Cu$_{2}$AlTeSe$_{2}$ (No. 8), P$_\text{Te}$ defect, sublattice concentration 1/6; HISS; density of states within about 0.4 eV of the Fermi level: 0.457 states/eV per atom
SrB$_{2}$MnO$_{6}$ (No. 148), neutral Mn$_\text{i}$ defect, 40-atom cell, chemical potentials of the pure elements; hybrid DFT (HSE06) (remark: doubtful: it includes the strain energy of another functional's geometry); defect formation energy: 0.02 eV
Pt$_{6}$Pd$_{5}$Ga (001) (No. 71), d$_{slab}$ = 5.8 Å; DFT (PBEsol); work function: 5.42 eV
Ga$_{2}$AlN$_{2}$As (No. 44), In$_\text{Al}$ defect, sublattice concentration 1/5; DFT (r2SCAN); lattice constant a: 3.479 Å; lattice constant b: 3.472 Å; lattice constant c: 14.54 Å; mean distance from the doped site to its 2 nearest neighbours: 2.239 Å; change in volume per atom: 2.070 %
Ca6NiRhCu2 (Pm); PET-OMat-S (machine-learned potential); shear modulus (Hill average): 15.20 GPa; Young's modulus (Hill average): 39.91 GPa; highest zone-centre vibration of the computed cell: 224.0 cm⁻¹; energy of mixing from Ca3RhCu and Ca3NiCu in the P21/m structure: 1.152 meV/atom; Poisson's ratio (Hill average): 0.313; longitudinal speed of sound in a polycrystal: 4.005 km/s
Fr₂RuF₆ (P3̄m1); DFT (r2SCAN) (remark: doubtful: the run may have ended in a false, metastable or unconverged electronic or spin state); density of states within about 0.4 eV of the Fermi level: 0.343 states/eV per atom
CsAgCdTe$_{2}$ (No. 119), Bi$_\text{Te}$ defect, with 25% bismuth; hybrid DFT (HSE06); theoretical widest gap near the Fermi level: 1.046 eV; theoretical gap between filled and empty levels: 0.000 eV
Ag$_{2}$CdSiS$_{4}$ (No. 31), As$_\text{S}$ defect (site 1 of 3), sublattice concentration 1/16; DFT (r2SCAN); net spin moment of the cell: 1 μB; largest spin moment on one atom: 0.290 μB
VGeO4 (I41md); hybrid DFT (HSE06); volume: 9.5 Å³ per atom
orthorhombic AgInS$_{2}$; DFT (r2SCAN); theoretical smallest direct gap: 0.967 eV [measured: band gap 1.98 eV (300 K, polarized electroreflectance)]
FePtCu$_{2}$ (No. 119), neutral Pt$_\text{Cu}$ defect (site 1 of 2), calculated in a cell of 32 atoms; DFT (r2SCAN); mean outward shift of the defect site's first shell of neighbours: 0.035 Å; largest shift of a host atom: 0.089 Å
BaSr$_{3}$Ca$_{4}$Bi$_{4}$S$_{2}$ (No. 38); DFT (r2SCAN); hole mass (harmonic mean over directions): 0.334 m_e; energy of mixing from Sr2Ca2Bi2S and Ba2Ca2Bi2S in the I4/mmm structure: 2.419 meV/atom